Calculated properties

[DFT-HSE06] triclinic Ni12AlAgCu2 (P-1), +1.5% isotropic strain within the (010) plane: net magnetization = 0.64 μ_B/atom
[PET-OMAD-S (machine-learned potential)] orthorhombic LaAuSbBi (Pmm2), under uniaxial strain of -2% in the [001] direction: energy relative to the unstrained structure = 1.560 meV atom⁻¹, uniaxial tensile stress (negative in compression) = -0.948 GPa
[SevenNet-0 (machine-learned potential)] tetragonal NbNi2Fe (P4/mmm): average volume per atom = 13.3 Å3/atom
[DFT-HSE06] Co2N (Pnnm): average volume per atom = 8.7 Å3/atom; vs measured: volume 9.52 Å³/atom (diffraction)